Calculated properties

Compound; Symmetry; System; Functional; Remark; Maximum zone-center phonon frequency (no LO-TO splitting) [cm⁻¹]; expt.
SiC; P3m1; P = 2.5 GPa; DFT-PBEsol; without LO-TO splitting; 931; SiC (3C (zinc blende), F-43m) at ambient pressure: highest zone-centre phonon = 797.5 cm⁻¹ (292 K, FTIR reflectance)
HgBaO2; R-3m; -; DFT-PBEsol; without LO-TO splitting; 638; -
GaBPSb; P3m1; -; DFT-PBEsol; without LO-TO splitting; 669; -
delafossite CuAlO2; R-3m; -0.5% biaxial strain in the (0001) plane; rigid-ion Morse (force field); without LO-TO splitting; 950; unstrained CuAlO2 (delafossite, R-3m): highest zone-centre phonon = 767 cm⁻¹ (powder, Raman spectroscopy)
CdTi3C; Pm-3m; -; PET-OMAD-S (machine-learned potential); without LO-TO splitting; 647; -
rock-salt ScSe; Fm-3m; -; DFT (LDA); without LO-TO splitting; 256; -
rock-salt CsCl; -; -; DFT-PBEsol; without LO-TO splitting; 98; CsCl (Pm-3m): highest zone-centre phonon = 101 cm⁻¹ (film, far-infrared transmission)
calcite-type InBO3; R-3c; -; DFT-PBEsol; without LO-TO splitting; 1222; -
InYN2; P3m1; -; MACE-MPA-0 (machine-learned potential); without LO-TO splitting; 480; -
GaIn2N3; P-3m1; -; MACE-MPA-0 (machine-learned potential); without LO-TO splitting; 526; -
zinc-blende ZnSe; F-43m; at 1.5 GPa; DFT-PBEsol; without LO-TO splitting; 219; ZnSe (zinc blende, F-43m) at ambient pressure: highest zone-centre phonon = 205 cm⁻¹ (powder, 300 K, Raman scattering)
AlB2P2As; I-4m2; +1.5% uniaxial strain along [001]; DFT-PBEsol; without LO-TO splitting; 690; -
PtMo2W; P4/mmm; -; DFT-r2SCAN; without LO-TO splitting; 233; -
defect chalcopyrite In2HgTe4; -; -; PET-OMAD-S (machine-learned potential); without LO-TO splitting; 173; -
HgCd2S3; Imm2; -; DFT-PBEsol; without LO-TO splitting; 291; -
rutile MgF2; P42/mnm; -; DFT-PBEsol; without LO-TO splitting; 507; highest zone-centre phonon = 511.2 cm⁻¹ (rutile, single crystal, 300 K, Raman spectroscopy)